CaGe$_{3}$ in Cmcm | r2SCAN | volume: 22 Å³/atom
TiFeN$_{2}$ in Fd$\bar{3}$m | revTPSS | volume: 9 Å³/atom
La2YTa3O12 in C2/c | r2SCAN | volume: 13 Å³/atom
Hf3W2(PO4)6 in R3 | r²SCAN+U | volume: 14 Å³/atom
Mg2ZnO3 in P-3m1 | HSE06 | volume: 9 Å³/atom
PdCrO4 in Cmmm | r2SCAN | volume: 10 Å³/atom
CsTlI4 in P21/c | r²SCAN+rVV10 | volume: 46 Å³/atom
Bi2Se3 in P-3c1 | rev-vdW-DF2 | volume: 30 Å³/atom; vs observed: Bi2Se3 (R-3m): volume 28.38 Å³/atom (diffraction)
BeCdSeS in Cc | r²SCAN+rVV10 | volume: 20 Å³/atom
Zn$_{4}$Mo$_{4}$O$_{17}$ in Cm | r2SCAN | volume: 13 Å³/atom
BAs in P$\bar{6}$m2 | HSE06 | volume: 14 Å³/atom; vs observed: BAs (F-43m): volume 13.63 Å³/atom (diffraction)
Ni$_{2}$ZrTm$_{2}$ in P$\bar{1}$ | BEEF-vdW | volume: 20 Å³/atom
Re$_{4}$CN in P$\bar{6}$m2 | r2SCAN | volume: 11 Å³/atom
Mg23OsMo8O48 in P1 | HSE06 | volume: 10 Å³/atom
Cr$_{2}$AlO$_{5}$ in Cmcm | r2SCAN | volume: 10 Å³/atom
In$_{4}$W$_{6}$Ti$_{4}$Cs in P4/mmm | PBEsol | volume: 22 Å³/atom
TaTl$_{3}$Te$_{4}$ in I$\bar{4}$3m | r²SCAN+rVV10 | volume: 36 Å³/atom
Ga$_{4}$P$_{6}$O$_{21}$ in P2$_{1}$2$_{1}$2 | HSE06 | volume: 12 Å³/atom
rock-salt BaO | r²SCAN0 | volume: 21 Å³/atom
SnTi$_{8}$O in C222$_{1}$ | PBEsol | volume: 16 Å³/atom
AcP in P63/mmc | r2SCAN | volume: 32 Å³/atom
TaTlO$_{3}$ in Pm$\bar{3}$m | r2SCAN | volume: 13 Å³/atom
Hf2N2Po in I4/mmm | r2SCAN | volume: 18 Å³/atom
TlBa6Lu2Ta3O18 in I4/m | r2SCAN | volume: 15 Å³/atom
Ga$_{5}$Ti$_{2}$Ge in P$\bar{4}$m2 | r2SCAN | volume: 15 Å³/atom
LiMn6Si6 in P6/mmm | r2SCAN | volume: 13 Å³/atom
Re$_{2}$MgN$_{4}$ in P6$_{3}$/mmc | r2SCAN | volume: 11 Å³/atom
Mo$_{3}$V$_{2}$Li$_{2}$S$_{10}$ in Cmcm | r2SCAN | volume: 17 Å³/atom
Al$_{3}$Ti$_{2}$ in C2/m | PBEsol | volume: 16 Å³/atom
AlAgP$_{2}$S$_{6}$ in C2 | r2SCAN | volume: 21 Å³/atom
Be$_{2}$Pd$_{3}$Pr in P6/mmm | r2SCAN | volume: 15 Å³/atom
Tc$_{2}$MoV$_{6}$ in C2/m | r2SCAN | volume: 14 Å³/atom